Simulation summary

LaTiN2 [Pmmn]
functional: DFT (r2SCAN)
ρ_calc: 6.37 g/cc
energy above the convex hull of competing phases: 22 meV/atom
energy of cohesion: 6.26 eV/atom
D(EF): 0.39 per eV per atom

YMg2 [I4/mmm]
functional: r2SCAN, from the Fermi surface
average unscreened plasma frequency: 4.85 eV

CaGeSe2 [Pm]
functional: G0W0 with the Wannier-Mott model (from r2SCAN)
remark: with the binding by the Wannier-Mott model
calculated optical energy gap from BSE on top of G0W0: 1.23 eV
G0W0-BSE energy of the first direct exciton: 1.23 eV

Ni3PdAs4 [P-3m1], spin-orbit: if heavy
functional: DFT (r2SCAN)
electrical resistivity due to phonon scattering at 300 K in the direction of highest conductivity (r²SCAN plus any spin-orbit coupling correction): 22.85 μΩ·cm
r2SCAN electrical resistivity anisotropy ratio (max/min, including any SOC correction): 1.33
Ziman resistivity ρe-ph at T = 77 K (r²SCAN plus SOC correction, if any): 4.94 μΩ·cm
temperature coefficient of the phonon-limited resistivity at 300 K (r2SCAN, with any spin-orbit correction): 0.349 % per K
electron Drude lifetime τD at T = 300 K from r2SCAN, with spin–orbit correction if any: 5.9 fs
Drude plasma frequency from r2SCAN, SOC-corrected where applicable: 5.78 eV

Cu3Au3Ta2Te8 [R3m]
functional: DFT (r2SCAN)
shear modulus: 19 GPa
Young's modulus: 48 GPa

Sr4Ta2O9 [P-3c1]
functional: hybrid DFT (HSE06)
atomic volume: 15.3 Å³/atom

CaGdCoNi3 [R3m], (12-32) surface
functional: DFT (r2SCAN)
surface formation energy: 1.44 J/m2

anti-CdI2-type Ag2O
functional: r2SCAN+rVV10
width of the energy window where the principal components of Re ε differ in sign: 0.00 eV
C* (CIE L*C*h): 12
CIELAB lightness: 63
a* (redness/greenness): 10
CIE b*: 5
minimum plasma energy over polarizations: 4.56 eV

AlSbO4 [Cmmm]
functional: hybrid DFT (HSE06)
magnetic moment per atom: 0.00 μB per atom

LaScN2 [R-3m]
functional: hybrid DFT (HSE06)
atomic volume: 14.7 Å³/atom

NaCa2GdFe4Ti8O24 [Pmm2]
functional: r2SCAN+U, with HSE06's ε∞
static dielectric constant ε0: 88.8

Mg3In2As4 [P-3m1], temperature: 300
functional: Boltzmann equation in PET-MAD, on a structure that the potential relaxed and DFT didn't
coherence (tunnelling) conductivity normalised to total κL at 300 K (BTE, MLIP force constants): 15.01 %
four-phonon scattering fraction for heat-carrying phonons at 300 K (BTE, MLIP): 20.3 %
phonon MFP at 50% of cumulative κL at 300 K from the Boltzmann transport equation with an MLIP: 6.9 nm
aa component of the lattice thermal conductivity tensor at 300 K (phonon Boltzmann equation, ML interatomic potential): 1.71 W m-1 K-1
lattice thermal conductivity κb at 300 K from BTE calculations with an ML potential: 1.71 W m-1 K-1
c-axis lattice thermal conductivity at 300 K from the Boltzmann transport equation with a machine-learned potential: 0.57 W m-1 K-1

Pd7Ga2O10 [P2/m], gap: HSE06
functional: r2SCAN, with independent particles
thickness needed to block 193 nm light to OD 3: 75 nm
thin-film refractive index (n) at λ = 193 nm: 2.10
k (film, λ = 193 nm): 1.40

ThIrSb [F-43m], temperature: 900, carriers: holes, doping: 19
functional: DFT (r2SCAN)
calculated band gap in the presence of spin-orbit coupling: 0.42 eV

LaAuIn4 [Cmcm]
functional: DFT (r2SCAN)
ΔEf: -0.52 eV/atom

Rb2LiSb [P63/mmc]
functional: HSE06+D3
calculated energy band gap: 1.26 eV

YCuAsO [P4/nmm]
functional: r2SCAN, from the optical spectrum
Drude plasma frequency: 3.59 eV

BiBO3 [R-3c]
functional: the Bethe-Salpeter equation for an X-ray absorption spectrum (on r2SCAN's bands)
σ_abs at the first O K-edge XAS peak (BSE): 2.31 Mb

alpha-Al2O3 [R-3c], temperature: 300
functional: Boltzmann equation in r2SCAN
direction-averaged lattice contribution to the thermal conductivity at 300 K from Boltzmann transport theory at the r2SCAN level: 36.49 W m-1 K-1
smallest principal value of the lattice thermal conductivity tensor at 300 K from the Boltzmann transport equation with r²SCAN: 35.33 W m-1 K-1
ratio of largest to smallest principal lattice thermal conductivity at 300 K from the phonon Boltzmann equation at the r²SCAN level: 1.10
mean relative phonon linewidth at 300 K (BTE, r2SCAN): 0.72 %
relative coherence contribution to the lattice thermal conductivity at 300 K (BTE, r2SCAN): 1.67 %
measured: thermal conductivity 30 W/(m K) (hexagonal)

Hf3Ta7C6 [R-3m]
functional: DFT (r2SCAN)
ΔEf: -0.78 eV/atom

BiVO4 [Pbcn], temperature: 300
functional: Boltzmann equation in PET-MAD, on a structure that the potential relaxed and DFT didn't
coherence (tunnelling) conductivity normalised to total κL at 300 K (BTE, MLIP force constants): 37.12 %
four-phonon scattering fraction for heat-carrying phonons at 300 K (BTE, MLIP): 16.4 %
phonon MFP at 50% of cumulative κL at 300 K from the Boltzmann transport equation with an MLIP: 1.6 nm
aa component of the lattice thermal conductivity tensor at 300 K (phonon Boltzmann equation, ML interatomic potential): 1.73 W m-1 K-1
lattice thermal conductivity κb at 300 K from BTE calculations with an ML potential: 1.59 W m-1 K-1
c-axis lattice thermal conductivity at 300 K from the Boltzmann transport equation with a machine-learned potential: 0.89 W m-1 K-1
measured: BiVO4 (C2/c): thermal conductivity 1.74 W/(m K) (polycrystal, 96% dense, 295 K, laser flash diffusivity with DSC heat capacity)

Mo2O4(P2O7) [Cc]
functional: r2SCAN+U
atomic volume: 13.6 Å³/atom
measured: Mo2O4(P2O7) (Pnma): volume 13.79 Å³/atom (diffraction)

YAs [P-6m2]
functional: DFT (r2SCAN)
atomic volume: 25.5 Å³/atom
measured: YAs (Fm-3m): volume 24.21 Å³/atom (diffraction)

PrNdW2N6(112) slab [Pc]
functional: DFT (r2SCAN)
remark: may be polar
surface formation energy: 1.64 J/m2